## cubic zirconium oxide sulfide
DFT (PBEsol) results
ν_VRH: 0.331
longitudinal acoustic velocity (polycrystalline average): 6.602 km/s
transverse sound velocity vt of the polycrystalline aggregate: 3.318 km/s
elastic Debye temperature θD: 445.1 K

## zinc-blende tantalum(III) nitride (F-43m)
DFT (PBE) results
mean atomic volume: 13.3 Å³ per atom
measured: TaN (P6/mmm): volume = 11.31 Å³/atom (diffraction)